DFT results

Q: What does r²SCAN+D3(BJ) give for SeO2 (space group P42/mbc)?
A: The median optical transition energy is 7.223 eV.

Q: What does mBEEF give for V2Co3NiSi6 (space group R3m, No. 160)?
A: The density of states within about 0.4 eV of the Fermi energy is 0.405 states/eV per atom.

Q: What does HSE06 give for SnPTe3 (space group P21/m, No. 11) (remark: doubtful: it includes the strain energy of another functional's geometry)?
A: The enthalpy of formation is 0.03 eV/atom.

Q: What does PBEsol give for Ni7Sn (space group Fm-3m, No. 225) (pressure: 3 GPa)?
A: The net magnetization is 0.29 Bohr magnetons per atom.

In the lab, LaPt5 (P6/mmm) shows a volume of 18.42 Å³/atom (diffraction).
Q: What does PBEsol give for LaPt5 (space group P6/mmm, No. 191)?
A: The average volume per atom is 18.3 Å³/atom.

Measurements on CoPd3 (phase not stated) find an ordered moment of 1.92 μB (for Co, neutron diffraction).
Q: What does LDA give for CoPd3 (space group P63/mmc, No. 194)?
A: The density of states within about 0.2 eV of the Fermi energy is 1.526 states/eV per atom, the spin polarization around the Fermi energy is -71.50 % and the largest atomic spin magnetic moment is 2.032 Bohr magnetons.

Task: estimate the LDA result for UPtSn (space group P-62m, No. 189) (+0.5% strain applied along the [1-100] axis).
Answer: net magnetization 0.86 Bohr magnetons per atom

Q: What does TPSS give for K2HgGeSe4 (space group I-42m, No. 121)?
A: The calculated Eg (direct) is 1.635 eV.

Task: estimate the SevenNet-0 (machine-learned potential) result for InTlCl6 (space group R-3, No. 148).
Answer: average volume per atom 28.7 Å³/atom

Task: estimate the HSE06 result for rhombohedral BFO (+2% biaxial strain in (11-20), no Poisson relaxation) (remark: doubtful: the k-points may have missed a band edge, or a crossing of bands).
Answer: calculated energy band gap 3.59 eV

Q: What does PET-OMat-S (machine-learned potential) give for Co2Ga2Ge (space group P-3m1, No. 164) (+2% isotropic strain within the (0001) plane)?
A: The strain-induced change in total energy is 9.683 meV per atom and the average in-plane normal stress (+ tensile, − compressive) is 5.387 GPa.

Q: What does PBEsol give for ZnMg5Se4Te2 (space group P3m1, No. 156)?
A: The average volume per atom is 27.7 Å³/atom.

Q: What does HSEsol give for Sc2Ni9Ga (space group P4/mmm, No. 123) (-2.4% isotropic strain within the (001) plane) (remark: doubtful: the cells may be in different spin or electronic states, so their differences needn't come from the stated change)?
A: The average volume per atom is 11.5 Å³/atom.

Q: What does r2SCAN give for Ag3TeO3F3 (space group R3) (remark: doubtful)?
A: The hole effective mass (harmonic mean over directions) is 1.540 m₀.

Q: What does r2SCAN give for Nb2VNi (space group Ama2) (+0.8% uniaxial strain along [010])?
A: The density of states within about 0.2 eV of the Fermi energy is 1.287 states/eV per atom, the strain-induced change in total energy is 0.652 meV per atom and the tension-positive uniaxial stress is 1.625 GPa.

Task: estimate the r²SCAN+D3(BJ) result for gold tribromide (space group P21/c, No. 14).
Answer: electron effective mass m* 1.08 m₀

Task: estimate the r2SCAN result for Hg4SSe2Te (space group R3m, No. 160) (-1.5% isotropic strain within the (10-10) plane).
Answer: average volume per atom 29.8 Å³/atom

Q: What does SevenNet-l3i5 (machine-learned potential) give for TaNbFe (space group Fmmm, No. 69)?
A: The Voigt–Reuss–Hill shear modulus is 16.59 GPa, the VRH Young's modulus is 48.32 GPa, the Voigt-Reuss-Hill Poisson ratio ν_VRH is 0.456, the longitudinal sound velocity vl (polycrystalline) is 4.229 km/s, the polycrystalline transverse sound velocity is 1.204 km/s and the elastic Debye temperature θD is 162.4 K.

Q: What does MS1 give for SrAuSi2 (space group Cmcm, No. 63)?
A: The calculated energy band gap is 0.00 eV.

Q: What does r2SCAN give for Fe7Pb (space group I4/mmm, No. 139)?
A: The enthalpy of formation is 0.18 eV/atom.

Q: What does r2SCAN give for YSi3 (space group Pm-3m, No. 221)?
A: The average volume per atom is 17.7 Å³/atom.

Task: estimate the r2SCAN result for a 2D slab of titanium(IV) sulfide (+2% equibiaxial in-plane strain) (remark: without LO-TO splitting).
Answer: highest optical phonon frequency at Γ 376 cm^-1

Task: estimate the HSE06+BSE result for ZrMo2O8 (space group P-3m1) (-1% uniaxial strain along [1-100]).
Answer: EB of the lowest-lying direct exciton 1.238 eV, lowest bright exciton energy 3.669 eV and BSE refractive index at 589 nm 2.097

Q: What does LDA give for Hf3C2 (space group P4/mbm) (remark: doubtful: it includes the strain energy of another functional's geometry)?
A: The enthalpy of formation is -0.39 eV/atom.

Q: What does r2SCAN give for Li2Ge2Se3 (space group C2/m, No. 12)?
A: The calculated Eg (direct) is 1.238 eV.

Measurements on C42H28 (P-1) find an optical gap of 2.38 eV (20 K, transmission EELS).
Task: estimate the HSE06+D3 result for triclinic rubrene (C42H28).
Answer: calculated Eg (direct) 1.944 eV

Task: estimate the PET-MAD-S 1.6 (machine-learned potential) result for Hf2Ga2C (space group R-3m, No. 166).
Answer: Voigt–Reuss–Hill shear modulus 59.47 GPa, VRH Young's modulus 151.6 GPa, elastic modulus C11 225.8 GPa, elastic modulus C12 42.99 GPa, elastic modulus C13 41.88 GPa and elastic modulus C33 313.6 GPa

Experiment gives LiOH (P4/nmm) a density of 1.4 g/cm³.
Q: What does PBEsol give for LiOH (space group R3m)?
A: The crystal density is 1.768 g/cm^3, the lattice parameter a is 3.400 Å, the lattice parameter c is 6.741 Å and the Li-site bond length averaged over the 6 nearest neighbours is 2.007 Å.

Task: estimate the LDA result for Pb2CdZnO2S2 (space group P3m1, No. 156).
Answer: average volume per atom 19.7 Å³/atom

Q: What does HSE06 give for MgCo4In3 (space group P4/mmm, No. 123)?
A: The elastic modulus C33 is 239.5 GPa, the elastic modulus C44 is 102.3 GPa, the Voigt-Reuss-Hill Poisson ratio ν_VRH is 0.244, the longitudinal sound velocity vl (polycrystalline) is 5.447 km/s, the polycrystalline transverse sound velocity is 3.169 km/s and the elastic Debye temperature θD is 432.3 K.

Task: estimate the MACE-MPA-0 (machine-learned potential) result for PtAu4In (space group P-6m2, No. 187).
Answer: enthalpy of formation -0.01 eV/atom

Task: estimate the r²SCAN+D3(BJ) result for MoSnS4 (space group Pmmn).
Answer: density of states within about 0.4 eV of the Fermi energy 0.382 states/eV per atom